Computed values

Experiment gives Cd2Cl7Cs3 (Ruddlesden-Popper n=2, I4/mmm) an optical gap of 4.7 eV (nanostructure, diffuse reflectance UV-vis).
Q: What does HSE give for Ruddlesden–Popper Cd2Cl7Cs3?
A: The calculated energy band gap is 3.82 eV.

Task: estimate the HSE result for ⅓ CH3 + ⅓ H + ⅓ SH on Si(111) at +2% strain.
Answer: electron affinity 3.88 eV

Q: What does r²SCAN give for Li2Ni2O3 (R-3m)?
A: The ΔHf is -1.51 eV per atom.

Task: estimate the HSE06+D3 result for Ga2In2S16Sn5 (P-3m1, No. 164).
Answer: average volume per atom 21.7 Å³/atom

Task: estimate the r²SCAN result for NaSe5Zr4 (R3m, No. 160).
Answer: energy relative to competing phases 21 meV atom⁻¹ and total density of states (TDOS) at EF 0.40 per eV per atom

As measured, CdGa2S2Se2 (phase not stated) has a band gap of 2.67 eV (300 K, direct, absorption).
Q: What does HSE06+D3 give for CdGa2S2Se2 (C2, No. 5)?
A: The calculated energy band gap is 2.85 eV.

Task: estimate the G₀W₀@r2SCAN, before the exciton result for spinel CdO4Rh2.
Answer: calculated Eg (G0W0, no excitonic correction) 2.17 eV

Q: What does HSE (33% exact exchange) defect energies in mass action give for beryllium-doped GaAs with a dopant concentration of 10^20 cm⁻³, grown at 900 °C and anion share 0.65 (remark: in holes, at the solubility limit)?
A: The base-10 logarithm of the doping limit per cm³ is 20.01.

Q: What does r²SCAN give for InSe: monolayer InSe with 1 F and 2 O added, structure 8cd22e?
A: The E_rel (start = 0) is -0.37 eV.

Task: estimate the r²SCAN result for BaPd2Si (Pnma, No. 62).
Answer: density 7.52 g/cc, energy relative to competing phases 108 meV atom⁻¹, cohesive energy (E_coh) 4.37 eV per atom and total density of states (TDOS) at EF 0.46 per eV per atom

Q: What does GGA-PBE give for BaGa4Y(0001) surface (P6/mmm, No. 191)?
A: The surface energy σ is 0.77 J m⁻².

Experiment gives ScN (Fm-3m) a formation enthalpy of -313.8 kJ/mol (cubic, 298 K).
Task: estimate the r²SCAN result for rock-salt ScN (Fm-3m).
Answer: ΔHf -2.18 eV per atom

Task: estimate the r²SCAN result for HoNiIn2 (Cmcm) (remark: 4f levels left out).
Answer: calculated energy band gap 0.00 eV

Task: estimate the r²SCAN result for BiCaPd6 (Fm-3m, No. 225).
Answer: density 10.84 g/cc, energy relative to competing phases -12 meV atom⁻¹, cohesive energy (E_coh) 4.04 eV per atom and total density of states (TDOS) at EF 0.27 per eV per atom

Q: What does r2SCAN+rVV10 give for AgPaTe3 (Cmcm, No. 63)?
A: The energy relative to competing phases is 20 meV atom⁻¹.

Task: estimate the HSE result for antifluorite Li2O.
Answer: calculated Eg (direct) 7.16 eV

Q: What does r²SCAN give for CaIrO3-type F3NaZn?
A: The area-weighted mean surface energy from the Wulff construction is 0.53 J m⁻², the ECS flatness is 1.02, the Wulff shape elongation is 1.16 and the E_f of a 5 nm nanoparticle is -2.706 eV per atom.

Task: estimate the BEEF-vdW result for Cu2Mg3Sb3 (Imm2, No. 44) (compare: unasked).
Answer: formation energy calculated with the BEEF-vdW functional -0.240 eV per atom and formation energy uncertainty from the BEEF-vdW ensemble 0.119 eV per atom

Task: estimate the r2SCAN+rVV10 result for PdInCl7 (C2/m).
Answer: magnetic moment 0.00 Bohr magnetons per atom

Experiment gives AlN (P63mc) an ionisation energy of 9.5 eV (air-exposed epitaxial film, unchanged after sputter and anneal, synchrotron ARUPS).
Task: estimate the r2SCAN+rVV10 result for rock-salt AlN(100) surface.
Answer: VBM depth below vacuum 4.90 eV

Task: estimate the r²SCAN result for BaRh2Ti2 (I4/mmm, No. 139).
Answer: ΔHf -0.46 eV per atom

Task: estimate the r2SCAN+rVV10 result for the (101) surface of HfPdGe (Pnma).
Answer: work function Φ 4.10 eV

Task: estimate the DD-r2SCANH with spin-orbit coupling result for PbIF (P4/nmm).
Answer: calculated energy band gap 2.75 eV

Task: estimate the r2SCAN+U, scaled to measurement result for BaO7Si2Zn2 (Cmcm, No. 63).
Answer: Mn²⁺ emission energy (r2SCAN+U) 1.90 eV